When MgV2O6 in C2/m is calculated with HSE06+BSE, the E_b^exc of the direct-exciton ground state is 1.963 eV, the photon energy of the first optically allowed exciton resonance is 2.332 eV and the strong-absorption onset (α = 10 μm⁻¹) is 3.291 eV. When CS2 in Pbcn (at 2 GPa) is calculated with HSE06+BSE, the E_b^exc of the direct-exciton ground state is 1.557 eV. We ran HSE06+BSE on Rb₂MgH₄ in I4/mmm and found that its E_b^exc of the direct-exciton ground state is 0.734 eV, its photon energy of the first optically allowed exciton resonance is 4.027 eV and its index of refraction at 589 nm (excitons included) is 2.026. We ran HSE06+BSE on LiTcO₄ in Cmcm and found that its E_b^exc of the direct-exciton ground state is 2.857 eV, its photon energy of the first optically allowed exciton resonance is 3.455 eV and its strong-absorption onset (α = 10 μm⁻¹) is 3.424 eV. When La₄Ti₃O₁₂ in R3̄ is calculated with HSE06+BSE (remark: doubtful), the E_b^exc of the direct-exciton ground state is 0.415 eV and the index of refraction at 589 nm (excitons included) is 2.418. When B1 CaO (uniaxial strain ∥ [110]: +2.4%) is calculated with HSE06+BSE, the E_b^exc of the direct-exciton ground state is 0.477 eV, the photon energy of the first optically allowed exciton resonance is 5.116 eV and the index of refraction at 589 nm (excitons included) is 2.019. In experiments on unstrained CaO (Fm-3m), the refractive index is 1.837 (at 600 nm). When ZrO2 in Pca21 (-1.5% biaxial strain in the (010) plane) is calculated with HSE06+BSE, the E_b^exc of the direct-exciton ground state is 0.517 eV, the photon energy of the first optically allowed exciton resonance is 5.253 eV and the index of refraction at 589 nm (excitons included) is 2.344. In experiments on unstrained ZrO2 (phase not stated), the refractive index is 2.1 (at 633 nm). We ran HSE06+BSE on CH₄N₂Se in Pmc2₁ ([100], [001] shear strain component = +1.8%) and found that its E_b^exc of the direct-exciton ground state is 1.040 eV, its photon energy of the first optically allowed exciton resonance is 3.401 eV and its index of refraction at 589 nm (excitons included) is 2.049. We ran HSE06+BSE on anticotunnite Li₂O (uniaxial strain ∥ [001]: -1.5%) and found that its E_b^exc of the direct-exciton ground state is 0.973 eV, its photon energy of the first optically allowed exciton resonance is 6.710 eV and its index of refraction at 589 nm (excitons included) is 1.803. In the lab, unstrained Li2O (Fm-3m) shows a refractive index of 1.64 (at 590 nm). When ordered Ba₀.₅Sr₀.₅Cl₂ in P4/mmm (+2.4% (110) biaxial strain) is calculated with HSE06+BSE, the E_b^exc of the direct-exciton ground state is 0.810 eV, the photon energy of the first optically allowed exciton resonance is 5.648 eV and the index of refraction at 589 nm (excitons included) is 1.844. We ran HSE06+BSE on scheelite-type YVO₄ (under 1.5 GPa) and found that its E_b^exc of the direct-exciton ground state is 1.022 eV, its photon energy of the first optically allowed exciton resonance is 3.833 eV and its index of refraction at 589 nm (excitons included) is 2.260. As measured, YVO4 (tetragonal, I41/amd) at ambient pressure has a refractive index of 2.1 (single crystal, average index). When CuC₂N₃ in Cmcm is calculated with HSE06+BSE, the E_b^exc of the direct-exciton ground state is 0.512 eV, the photon energy of the first optically allowed exciton resonance is 3.095 eV and the index of refraction at 589 nm (excitons included) is 2.435. When SOCl₂ in P2₁/c (under 4 GPa) is calculated with HSE06+BSE, the E_b^exc of the direct-exciton ground state is 1.514 eV, the photon energy of the first optically allowed exciton resonance is 3.417 eV and the index of refraction at 589 nm (excitons included) is 2.106. When C₂H₈N₂ in P2₁/c (under 1 GPa) is calculated with HSE06+BSE, the E_b^exc of the direct-exciton ground state is 0.874 eV, the photon energy of the first optically allowed exciton resonance is 5.051 eV and the index of refraction at 589 nm (excitons included) is 1.696. We ran HSE06+BSE on double perovskite Sr2AlTaO6 in Fm-3m and found that its E_b^exc of the direct-exciton ground state is 0.750 eV, its optical reflectivity at a wavelength of 589 nm is 13.19 % and its refractive index at a wavelength of 589 nm is 2.141. We ran HSE06+BSE on C₆H₅N₃OS in P2₁ (under 6 GPa) and found that its E_b^exc of the direct-exciton ground state is 1.865 eV and its photon energy of the first optically allowed exciton resonance is 2.602 eV. We ran HSE06+BSE on orthorhombic tridymite (SiO₂) in C222₁ ([001], [100] shear strain component = +5.4%) and found that its E_b^exc of the direct-exciton ground state is 1.341 eV and its index of refraction at 589 nm (excitons included) is 1.524. Experimentally, unstrained SiO2 (quartz, P3121) has a refractive index of 1.552 (single crystal, at 515 nm). Experimentally, unstrained SiO2 (α-quartz, P3121) has an exciton binding energy of 0.6 eV (single crystal, approximate, absorption edge minus first exciton peak). We ran HSE06+BSE on C₁₂H₁₀Cl₂ZnN₂O₄ in P1̄ (uniaxial strain ∥ [100]: -1.5%) and found that its E_b^exc of the direct-exciton ground state is 1.378 eV. When BaAgPO4 in P-42c is calculated with HSE06+BSE, the E_b^exc of the direct-exciton ground state is 1.442 eV, the photon energy of the first optically allowed exciton resonance is 2.819 eV, the optical reflectivity at a wavelength of 589 nm is 6.931 % and the refractive index at a wavelength of 589 nm is 1.715. We ran HSE06+BSE on KB₂SbO₆ in R3̄ and found that its E_b^exc of the direct-exciton ground state is 1.601 eV, its photon energy of the first optically allowed exciton resonance is 4.642 eV and its index of refraction at 589 nm (excitons included) is 1.731. We ran HSE06+BSE on CClF₃ in Cmc2₁ (under 6 GPa) and found that its E_b^exc of the direct-exciton ground state is 3.491 eV, its photon energy of the first optically allowed exciton resonance is 7.264 eV and its index of refraction at 589 nm (excitons included) is 1.621. When CaC₄O₄ in I4₁/amd (uniaxial strain ∥ [100]: +1.6%) is calculated with HSE06+BSE, the E_b^exc of the direct-exciton ground state is 2.680 eV, the photon energy of the first optically allowed exciton resonance is 4.423 eV and the index of refraction at 589 nm (excitons included) is 1.808. We ran HSE06+BSE on HgMoO4 in C2/c and found that its E_b^exc of the direct-exciton ground state is 0.571 eV and its index of refraction at 589 nm (excitons included) is 2.404. We ran G0W0+BSE on LiICl₂ in P6₃/mmc and found that its E_b^exc of the direct-exciton ground state is 1.041 eV.